Computed values

We ran HSE06 on tetragonal ZnNi2Se4 (space group No. 141) and found that its density of electronic states g(E) within roughly 0.4 eV on either side of the Fermi level is 0.525 states/eV per atom. Measurements on MgTe (P63mc) find a = 4.54, c = 7.395 Å. When wurtzite magnesium telluride is calculated with r2SCAN, the a-axis length is 4.577 Å and the lattice parameter c is 7.455 Å. When a (110)-oriented surface of cubic VMnAl2 (space group No. 216) (film 4.1 angstroms in thickness) is calculated with r²SCAN+rVV10 (remark: doubtful), the specific surface energy is 1.75 J m-2. We ran HSE06 on Sc replacing vanadium (Sc(V)) (site 2 of 2) in orthorhombic WV2IrO8 (space group No. 44) (1 of 6 replaced) and found that its density of electronic states g(E) within roughly 0.4 eV on either side of the Fermi level is 0.003 states/eV per atom, its net spin magnetization integrated over the cell is 7 μB and its maximum site-projected spin moment is 1.564 μB.